GFN1-xTB (tight binding) run on ordered Hf₀.₂₅Ti₀.₇₅O₂ [No. 21], +1.2% uniaxial strain along [010] finished: volume = 11 Å³/atom
PBEsol run on ScPdSn [No. 216] finished: density of states within about 0.2 eV of the Fermi level = 0.938 states/eV per atom, mean Fermi velocity = 3.352 10⁵ m/s, shear modulus (Hill average) = 34.93 GPa, Young's modulus (Hill average) = 94.34 GPa, elastic constant C11 = 155.9 GPa, elastic constant C12 = 79.74 GPa
vdW-DF2 run on Co₂Ge [No. 62], -2% biaxial strain in the (010) plane finished: density of states within about 0.4 eV of the Fermi level = 0.956 states/eV per atom, spin polarisation near the Fermi level = -21.07 %, largest spin moment on one atom = 0.640 μB
PBEsol run on HfAl [P-6m2] finished: volume = 19 Å³/atom
PBE run on ordered Ta₀.₅Nb₀.₅As₀.₅P₀.₅ [No. 25] (remark: doubtful) finished: density of states within about 0.2 eV of the Fermi level = 0.105 states/eV per atom
vdW-DF-cx run on ordered Hf₁.₅Zr₀.₅CN [No. 6] finished: density of states within about 0.2 eV of the Fermi level = 0.246 states/eV per atom
rev-vdW-DF2 run on Ti₂VCu₃ [No. 156] finished: calculated band gap = 0.0 eV
PBE run on Ta5V2Fe6 [R-3m] finished: largest spin moment on one atom = 1.360 μB
rev-vdW-DF2 run on ordered In₀.₅Ga₀.₅Se [No. 160], +4.5% uniaxial strain along [1-100] finished: lowest optical phonon at the zone centre (negative if imaginary) = 43.52 cm⁻¹
rSCAN run on Ta3NbN4O4 [Cm] (remark: doubtful) finished: hole mass (harmonic mean over directions) = 1.153 m_e
PBE+D3(BJ) run on VReS₂Te₂ [No. 187], +1.5% biaxial strain in the (0001) plane finished: density of states within about 0.2 eV of the Fermi level = 0.600 states/eV per atom, energy relative to the unstrained cell = 4.730 meV/atom, mean in-plane stress, positive in tension = 2.664 GPa
PBEsol run on Ba2RuTaO6 [Fm-3m], +3% uniaxial strain along [001] finished: density = 8.174 g/cm³, mean distance to the nearest neighbour = 2.166 Å, shortest distance from Ru to its first shell of neighbours = 2.018 Å, longest distance from Ru to its first shell of neighbours = 2.106 Å, mean transverse strain = -0.645 %
PBE+U run on GdNi₄C [No. 191] finished: net moment = 1.2 μB/atom
CHGNet 0.3.0 (machine-learned potential) run on cubic ScN finished: longitudinal speed of sound in a polycrystal = 7.844 km/s, transverse speed of sound in a polycrystal = 3.974 km/s, elastic Debye temperature = 586.5 K; vs measured: Debye temperature 721 K
MACE-MPA-0 (machine-learned potential) run on ordered InP₀.₈Sb₀.₂ [No. 82] finished: volume = 28 Å³/atom
PBEsol run on YScAlN₃ [No. 44], -1.2% uniaxial strain along [001] (remark: doubtful) finished: mean electron mass = 0.28 m_e
GFN1-xTB (tight binding) run on TiSe₂ [No. 137], at 2 GPa (remark: doubtful) finished: volume = 19 Å³/atom; vs measured: TiSe2 (P-3m1) at ambient pressure: volume 21.80 Å³/atom (diffraction)
r2SCAN run on ordered Ta₀.₂Nb₀.₈N [No. 187], +1.2% biaxial strain in the (11-20) plane finished: strain normal to the (11-20) plane = -0.644 %
PBEsol run on Co₂NiCu₂ [No. 44], -0.5% biaxial strain in the (010) plane finished: density of states within about 0.2 eV of the Fermi level = 1.067 states/eV per atom, spin polarisation near the Fermi level = -69.10 %, largest spin moment on one atom = 1.621 μB, energy relative to the unstrained cell = 0.429 meV/atom, mean in-plane stress, positive in tension = -1.219 GPa
PET-OMat-S (machine-learned potential) run on ordered SnS₀.₄Se₀.₂Te₀.₄ [No. 107], at 1.5 GPa finished: volume = 28 Å³/atom
PBE run on Cs₂ZrF₄Cl₂ [No. 123] (remark: doubtful) finished: volume = 28 Å³/atom
PBEsol run on InBeAs [No. 194] (remark: doubtful) finished: shear modulus (Hill average) = 28.01 GPa, Young's modulus (Hill average) = 72.29 GPa, elastic constant C11 = 131.9 GPa, elastic constant C12 = 54.19 GPa, elastic constant C13 = 24.44 GPa, elastic constant C33 = 77.22 GPa
PBEsol run on HfNbZr₂O₈ [No. 121] finished: volume = 11 Å³/atom
B3LYP run on ordered Sn₀.₅Ge₀.₅O₂ [No. 13], -3.6% biaxial strain in the (100) plane, other dimensions held finished: calculated smallest direct gap = 4.794 eV